First-principles data

Crystal & Space group & Case & Functional & Remark & VBM depth below vacuum [eV] & experiment \\
\hline
(01$\bar{1}$2) Al$_{2}$Cr$_{4}$O$_{9}$ surface & P$\bar{3}$c1 & - & DFT (r2SCAN) & - & 5.2 & - \\
Be2TeSe & Pna21 & (320) surface & r²SCAN+rVV10 & - & 5.9 & - \\
(100) Se$_{2}$S surface & C2 & - & r²SCAN+rVV10 & - & 5.4 & - \\
(010) CuV$_{2}$O$_{6}$ surface & P$\bar{1}$ & - & DFT (r2SCAN) & - & 8.2 & - \\
BaReO3 & P63/mmc & (11-22) surface & DFT (r2SCAN) & - & 3.5 & - \\
(010) MgBeSi$_{2}$N$_{4}$ surface & Pc & - & DFT (r2SCAN) & - & 4.9 & - \\
Lu6Mg5Ge5O24 & I-42d & (110) surface & DFT (r2SCAN) & - & 5.6 & - \\
(001) Na$_{2}$Mo$_{3}$Se$_{4}$ surface & P$\bar{1}$ & - & DFT (r2SCAN) & - & 3.1 & - \\
(001) Mg$_{22}$SnTe$_{24}$ surface & P$\bar{4}$2m & - & r²SCAN+rVV10 & - & 5.6 & - \\
(11$\bar{2}$0) CdAlSbSe surface & R3m & - & r²SCAN+rVV10 & - & 5.4 & - \\
alpha-NaAlO2 & R-3m & (10-14) surface & DFT (r2SCAN) & - & 5.4 & - \\
(110) ZrMo$_{2}$O$_{8}$ surface & C2/c & - & DFT (r2SCAN) & - & 9.2 & - \\
(100) Ga$_{3}$Al$_{8}$IrO$_{18}$ surface & P2$_{1}$/m & - & DFT (r2SCAN) & - & 5.4 & - \\
(0001) NaAcTe$_{2}$ surface & R$\bar{3}$m & - & r²SCAN+rVV10 & - & 4.2 & - \\
(001) Ca$_{4}$Nb$_{2}$O$_{9}$ surface & P2$_{1}$/c & - & DFT (r2SCAN) & - & 4.7 & - \\
(001) ordered MoSe$_{0.5}$S$_{1.5}$ surface & Pnma & - & DFT (r2SCAN) & - & 5.7 & - \\
(010) Cu$_{4}$ZnSi$_{2}$S$_{7}$ surface & Cc & - & DFT (r2SCAN) & - & 4.7 & - \\
(001) ZnGa$_{5}$ZrN$_{7}$ surface & P2$_{1}$ & - & DFT (r2SCAN) & - & 5.7 & - \\
wurtzite ZnO & P63mc & (10-10) surface & DFT (r2SCAN) & - & 5.9 & ionisation energy 8 eV ((10-10) face) \\
KSrSiTe3 & Cmcm & (001) surface & DFT (r2SCAN) & - & 3.2 & - \\
kyanite (Al$_{2}$SiO$_{5}$) & - & (010) facet & DFT (r2SCAN) & - & 7.5 & - \\
(001) HgIn$_{2}$SnS$_{6}$ surface & I4$_{1}$/amd & - & DFT (r2SCAN) & - & 6.2 & - \\
I-Cu2MoS4 & I-42m & (001) surface & r²SCAN+rVV10 & - & 5.9 & - \\
(001) GeS$_{2}$ surface & P4$_{2}$/nmc & - & r²SCAN+rVV10 & - & 5.9 & - \\
(01$\bar{1}$2) Sr$_{3}$Ir$_{2}$O$_{9}$ surface & R$\bar{3}$c & - & DFT (r2SCAN) & - & 5.7 & - \\
SrNdAlGeO6 & P21/m & (11-1) surface & DFT (r2SCAN) & 4f levels left out & 5.6 & - \\
(010) Sr$_{2}$BeO$_{3}$ surface & Cmce & - & r²SCAN+rVV10 & - & 3.2 & - \\
GdIn6GaSe20 & P2 & (20-1) surface & r²SCAN+rVV10 & - & 5.5 & - \\
(001) Li$_{8}$Th$_{3}$ZrTe$_{12}$ surface & P2 & - & DFT (r2SCAN) & - & 4.7 & - \\
(110) InVO$_{4}$-I surface & - & - & r²SCAN+rVV10 & - & 7.1 & - \\
(10$\bar{1}$1) CaMn$_{2}$As$_{2}$ surface & P$\bar{3}$m1 & - & DFT (r2SCAN) & - & 3.6 & - \\
(001) Pb$_{2}$Bi$_{2}$O$_{4}$Te surface & I4/mmm & - & r²SCAN+rVV10 & - & 3.0 & - \\